DFT results

| compound | symmetry | case | experiment | theory | remark | E_f [eV atom⁻¹] |
|---|---|---|---|---|---|---|
| monoclinic Cu2Ni3Sn2 | C2/m | - | - | DFT-LDA | doubtful: it includes the strain energy of another functional's geometry | 0.20 |
| hexagonal Y3Ni2PdAl3 | P-6 | - | - | MACE-MPA-0 (machine-learned potential) | - | -0.70 |
| 3R-indium(II) selenide | - | - | formation enthalpy -118 kJ/mol (powder, 298 K, standard enthalpy from Barin's thermochemical tables) | PBE+D3 | - | -0.55 |
| monoclinic Ga4ScAlN6 | Cm | - | - | DFT (PBE) | - | -0.76 |
| NbWS2Se2 | Pmm2 | - | - | r2SCAN+rVV10 | doubtful: it includes the strain energy of another functional's geometry | -0.91 |
| BaSrF4 | P4/nmm | - | - | r2SCAN meta-GGA | - | -4.22 |
| monoclinic LaYTa2O8 | P2 | - | - | DFT (PBEsol) | - | -3.32 |
| TaWCN | Pmm2 | - | - | DFT (PBEsol) | - | -0.77 |
| MoGeSi | I4mm | - | - | vdW-DF-C09 | doubtful: it includes the strain energy of another functional's geometry | -0.32 |
| monoclinic ordered LaSc4Al0.5In0.5N6 | C2/m | - | - | DFT-LDA | doubtful: it includes the strain energy of another functional's geometry | -1.77 |
| trigonal ordered Ga0.5Al0.5Sb0.25As0.75 | P3m1 | - | - | r2SCAN meta-GGA | doubtful: it includes the strain energy of another functional's geometry | -0.43 |
| NbW3Te3SSe4 | - | 2D slab | - | DFT (PBEsol) | - | -0.49 |
| hexagonal Ca3Ag3AsP2 | P-62m | - | - | PET-MAD-S 1.6 (machine-learned potential) | - | -0.88 |
| trigonal Mg3Cd3SeTe5 | P3m1 | - | - | MACE-MPA-0 (machine-learned potential) | - | -0.73 |
| BiSbS2I2 | Pmc21 | - | - | PBE+D3(BJ) | - | -0.59 |
| monoclinic In2AlBP4 | Cm | - | - | DFT (PBE) | doubtful: it includes the strain energy of another functional's geometry | -0.11 |
| rhombohedral cadmium metastannate | - | - | - | DFT-LDA | - | -1.74 |
| GeC2N4 | Pn-3m | - | - | WC | - | 0.24 |
| tetragonal zinc tin antimonide | I-42d | - | - | DFT-LDA | - | -0.02 |
| Ni6In2BiSb | Pmm2 | - | - | DFT (PBE) | doubtful: it includes the strain energy of another functional's geometry | -0.01 |
| Sn3S2Se4 | Cm | - | - | SevenNet-l3i5+D3(BJ) (machine-learned potential) | - | -0.42 |
| Mn2Sb | P4/nmm | - | formation enthalpy -27 kJ/mol (give or take 0.015, at 298 K, by direct synthesis calorimetry) | DFT (PBEsol) | not the ground state | 0.14 |
| monoclinic SnSi5C6 | Cm | - | - | DFT (PBEsol) | - | -0.03 |
| trigonal Sn3Si5Ge4 | P31m | - | - | r2SCAN meta-GGA | - | 0.14 |
| Au6CdZrSeS5 | P1 | - | - | DFT (PBEsol) | - | -0.28 |
| tetragonal LiAgO | I4/mmm | - | - | revPBE+D3(BJ) | doubtful: it includes the strain energy of another functional's geometry | -1.02 |
| monoclinic ZnTiAs2S8 | C2 | 2D slab, 1 layer | - | MACE-MPA-0+D3(BJ) (machine-learned potential) | - | -0.37 |
| trigonal Pd5Ni | P-3m1 | - | - | PET-OMat-S (machine-learned potential) | - | 0.01 |
| marcasite iron ditelluride | Pnnm | - | formation enthalpy -17.3 kcal/mol (ε, 298 K) | MACE-MPA-0 (machine-learned potential) | - | -0.21 |
| rhombohedral ScInO3 | R32 | - | - | DFT (PBE) | doubtful: it includes the strain energy of another functional's geometry | -2.50 |
| FeSi-type RuSi | P213 | - | RuSi (phase not stated): formation enthalpy -67 kJ/mol (298 K) | RPBE | doubtful: it includes the strain energy of another functional's geometry | -0.60 |
| monoclinic ordered Sn0.75Si0.25S2 | C2/m | 2D slab, 1 layer | - | PBE+D3(BJ) | - | -0.49 |